Simulation summary

With HSE, we obtain for La₄O₅Se (space group P3̄m1) a calculated least direct gap of 3.60 eV.
Experimentally, InSb2S4Cl (C2/m) has a band gap of 1.8 eV (UV-vis diffuse reflectance). With HSE, we obtain for InSb₂S₄Cl (space group C2/m) a calculated least direct gap of 2.25 eV.
With HSE, we obtain for K5(CN2)2(N3) (space group I4/mmm) a calculated least direct gap of 4.00 eV.
Calculations on thallium(I) tellurite (space group P2₁/c) with HSE yield a calculated least direct gap of 2.68 eV and a calculated band gap with spin-orbit coupling of 2.54 eV.
With r2SCAN+U, we obtain for K2LiCrF6 (space group Fm-3m) a calculated least direct gap of 4.16 eV.
With HSE, we obtain for Sc₂UO₆ (space group P3̄1m) a calculated least direct gap of 3.39 eV.
Measurements on Sr2SiS4 (monoclinic P21/m) find a band gap of 4.35 eV (powder, diffuse reflectance). Calculations on Sr₂SiS₄ (space group P2₁) with HSE yield a calculated least direct gap of 4.30 eV.
With r²SCAN, we obtain for SrCaLaH₇ (space group P3m1) a calculated least direct gap of 2.15 eV.
With HSE, we obtain for SrHfZrSnO₆ (space group R3) a calculated least direct gap of 4.44 eV.
Calculations on Lu2TeO6 (space group P42/mnm) with HSE yield a calculated least direct gap of 4.70 eV, a calculated band gap with spin-orbit coupling of 4.70 eV, a density of 8.10 g/cm³ and an energy above competing phases of 52 meV/atom.
With HSE, we obtain for Li₂PtSe₃ (space group C2/m) a calculated least direct gap of 1.61 eV.
Calculations on Lu₂O₂ClF (space group P4/nmm) with optB86b-vdW yield a calculated least direct gap of 4.88 eV.
Calculations on NaMgSb (space group P4/nmm) with r²SCAN yield a calculated least direct gap of 1.64 eV.
Calculations on K₅Br₇ (space group C2/m) with HSE yield a calculated least direct gap of 3.32 eV.
With HSE, we obtain for K₂HfSe₃ (space group R3̄) a calculated least direct gap of 2.90 eV.
Calculations on ZrTe₄Se (space group Cmcm) with HSE yield a calculated least direct gap of 0.18 eV.